| formula | space group | system | functional | remark | net magnetic moment μ [Bohr magnetons per atom] | measured |
|---|---|---|---|---|---|---|
| trigonal Fe2Si | P-3m1 | -1.6% uniaxial strain along [0001] | HSE12 | - | 1.53 | - |
| cubic BaSrCrSnO6 | F-43m | -1.5% biaxial strain in the (001) plane | DFT-r2SCAN | - | 0.20 | - |
| orthorhombic TbCuC2 | Amm2 | - | DFT-r2SCAN | - | 1.50 | - |
| orthorhombic YInRu2O7 | Imma | - | v2-sregTM | not the ground state | 0.36 | - |
| rhombohedral GaCoF6 | R-3 | at 2.5 GPa | DFT-r2SCAN | - | 0.50 | - |
| orthorhombic MnPtNi4 | Cmmm | - | DFT-HSE06 | - | 1.34 | - |
| In2Ga2ZnCuO8 | Pm | - | DFT (LDA) | - | 0.07 | - |
| monoclinic Ca2CuF8 | C2/m | +3% biaxial strain in the (010) plane | DFT-r2SCAN | - | 0.09 | - |
| monoclinic Ti17O47 | P2/m | - | MS-B86bl | - | 0.41 | - |
| tetragonal Mn2Pt10AsP | I4/mmm | spins ferromagnetic | rMS-RPBEl | - | 0.66 | - |
| orthorhombic CsCoS2 | Immm | -2.25% biaxial strain in the (100) plane | DFT-r2SCAN | - | 0.92 | - |
| orthorhombic RbNaMnF5 | Pmmm | - | vdW-DF2 | - | 0.50 | - |
| rhombohedral La3Co7Pd2 | R-3m | on the lattice of La3Ir7Pd2 | DFT-PBEsol | - | 0.70 | - |
| tetragonal Fe6PtPdNi2 | P4mm | -4.5% biaxial strain in the (001) plane | DFT-r2SCAN | - | 1.91 | - |
| monoclinic VCd | P21/m | - | mBEEF | - | 0.19 | - |
| LuVO3 | Pnma | at 10 GPa | DFT-PBEsol | - | 0.40 | - |
| monoclinic Rb2CaMn2Te4 | C2/m | on the lattice of Cs2CaMn2Te4 | DFT-PBEsol | - | 0.00 | - |
| rhombohedral CsCrSe2 | R-3m | - | LDA (VWN) | - | 0.75 | - |
| tetragonal ordered Fe3Sn0.5Si0.5 | P4/mmm | +1.2% uniaxial strain along [110] | DFT-r2SCAN | - | 1.73 | - |
| cubic La2FeAlS6 | Fm-3m | - | r2SCAN+rVV10 | - | 0.42 | - |
| Ca3NiMnO6 | R-3c | -3.6% biaxial strain in the (11-20) plane | DFT-r2SCAN | not the ground state | 0.45 | - |
| KMnOSe | P4/nmm | - | PBEsol+U+SOC | not the ground state | 1.00 | - |
| hcp Co | P63/mmc | spins up-down-up-down | PBEsol+SOC | - | 0.00 | Co (P63/mmc): saturation moment per atom 1.7 μB (0 K) |
| orthorhombic LiMgFeO3 | Imm2 | +1.5% uniaxial strain along [001] | DFT-HSE06 | - | 0.00 | - |
| NpCuPO | P4/nmm | +0.8% uniaxial strain along [001] | DFT-PBEsol | - | 0.76 | - |
| HfVSn2S8 | P3m1 | -0.5% biaxial strain in the (0001) plane | MVS | - | 0.08 | - |
| tetragonal CdCoO2 | P4/nmm | - | DFT-r2SCAN | not the ground state | 0.75 | - |
| tetragonal UAsSe | P4/nmm | - | MN12-SX | - | 0.89 | saturation moment per atom 0.43 μB (4.2 K, spontaneous moment from easy-axis magnetisation) |
| orthorhombic CrAsSiO | Pmma | - | DFT-PBEsol | - | 0.59 | - |
| orthorhombic URh2Si2 | Fmmm | - | PBEsol+SOC | - | 0.00 | - |
| trigonal VPt2S6 | P-3m1 | - | PBEsol+SOC | - | 0.12 | - |
| monoclinic RbKMoCl4Br2 | C2 | -1.2% uniaxial strain along [001] | HISS | - | 0.22 | - |